Computed values

compound & symmetry & case & measured & theory & result \\
\hline
ordered Si$_{0.5}$Ge$_{0.5}$ & I$\bar{4}$, no. 82 & - & - & GFN1-xTB (tight binding) & bulk modulus B$_{0}$ 78 GPa \\
Y$_{3}$Sc$_{3}$B$_{2}$N$_{8}$ & R3m, no. 160 & - & - & GGA-PBEsol & E$_{f}$ -1.0 eV per atom \\
C$_{52}$H$_{46}$O$_{4}$ & P$\bar{1}$, no. 2 & P = 4 GPa & C52H46O4 (P-1) at ambient pressure: volume 9.51 Å³/atom (100 K, diffraction) & rVV10 & average volume per atom 8 A^3/atom \\
SrCa$_{3}$Pt$_{2}$Pd & R$\bar{3}$m, no. 166 & ordered R$\bar{3}$m structure with 25% unlike-atom pairs & - & PET-OMat-S (machine-learned potential) & E − E(R3m order, 50% unlike pairs) 14.65 meV/atom \\